Simulation summary

* tetragonal Nb₂O₆Sr (#123), +2.25% biaxial strain in the (001) plane: HSE06@PBE theoretical VBM–CBM gap 3.40 eV [measured: unstrained Nb2O6Sr (P21/c): band gap 4.18 eV (powder, UV-vis diffuse reflectance absorption edge)]
* GaNaSSe, 2D sheet, on the lattice of InGaSSe: BLYP theoretical VBM–CBM gap 0.00 eV